δ-Ni3Nb
functional: PBE0
cell volume per atom: 11.9 A^3/atom
lab value: volume = 12.44 Å³/atom (diffraction)

orthorhombic RhGe (space group Pnma)
functional: DFT (LDA)
cell volume per atom: 14.5 A^3/atom
lab value: volume = 15.01 Å³/atom (diffraction)

AlTa4C3 MAX phase
functional: PBEsol, at 300 K with vibrations, on the crystal relaxed again in that
cell volume per atom: 12.7 A^3/atom
lab value: volume = 12.64 Å³/atom (293 K, diffraction)

orthorhombic EuF3
functional: optB88-vdW
cell volume per atom: 12.9 A^3/atom
lab value: volume = 12.74 Å³/atom (diffraction)

V6O13 (space group C2/m)
functional: PBE+D3
cell volume per atom: 11.4 A^3/atom
lab value: volume = 11.49 Å³/atom (diffraction)

orthorhombic InSmBa2Se5 (space group Cmc21)
functional: DFT-r2SCAN
cell volume per atom: 30.8 A^3/atom
lab value: volume = 29.67 Å³/atom (153 K, diffraction)

monoclinic YCd4O10B3 (space group Cm)
functional: revPBE+D3
cell volume per atom: 12.1 A^3/atom
lab value: volume = 11.94 Å³/atom (293 K, diffraction)

tetragonal MoCdTeO6 (space group P-421m)
functional: DFT-HSE06
cell volume per atom: 14.4 A^3/atom
lab value: volume = 14.07 Å³/atom (293 K, diffraction)

bixbyite In2O3
functional: rev-vdW-DF2
cell volume per atom: 13.3 A^3/atom
lab value: volume = 12.94 Å³/atom (diffraction)

B2 TiCo (space group Pm-3m)
functional: HSEsol
cell volume per atom: 13.3 A^3/atom

W5Si3-type Cr5Si3
functional: MACE-MPA-0 (a learned potential that was trained on PBE), at its own relaxed structure and not DFT's
cell volume per atom: 11.7 A^3/atom
lab value: volume = 12.18 Å³/atom (diffraction)

LiV3O8 (space group P21/m)
functional: HSE06+D3
cell volume per atom: 10.8 A^3/atom
lab value: volume = 11.48 Å³/atom (diffraction)